* Pt<sub>2</sub>Ga [#51]: r2SCAN average volume per atom 14.9 Å3/atom; vs expt.: volume 14.67 Å³/atom (diffraction)
* ScPd<sub>5</sub>Se [#123]: r2SCAN average volume per atom 16.4 Å3/atom
* Sc<sub>2</sub>(HPO<sub>3</sub>)<sub>3</sub> [#62]: r2SCAN average volume per atom 11.7 Å3/atom; vs expt.: Sc2(HPO3)3 (P63/m): volume 13.52 Å³/atom (293 K, diffraction)
* BaSn<sub>2</sub>P<sub>2</sub> [#166]: r2SCAN+rVV10 average volume per atom 31.9 Å3/atom
* Cs<sub>2</sub>SnS<sub>3</sub> [#12]: r2SCAN+rVV10 average volume per atom 35.7 Å3/atom
* HgZn<sub>4</sub>Se<sub>5</sub> [#160]: HSE06+D3 average volume per atom 23.3 Å3/atom
* Zr<sub>35</sub>Ti<sub>36</sub>RhAl<sub>36</sub> [#166]: r2SCAN average volume per atom 18.4 Å3/atom
* HgAu<sub>2</sub>SiSe<sub>2</sub>S<sub>2</sub> [#5]: r2SCAN average volume per atom 25.8 Å3/atom
* SrPm<sub>4</sub>S<sub>5</sub> [#166]: r2SCAN average volume per atom 23.9 Å3/atom
* LaRu<sub>3</sub>B<sub>2</sub> [#191]: PBEsol average volume per atom 13.3 Å3/atom; vs expt.: volume 13.63 Å³/atom (diffraction)
* Al<sub>32</sub>F [#215], non-spin-polarized: r2SCAN average volume per atom 15.8 Å3/atom
* Ti<sub>4</sub>CN<sub>2</sub> [#63]: r2SCAN+rVV10 average volume per atom 10.5 Å3/atom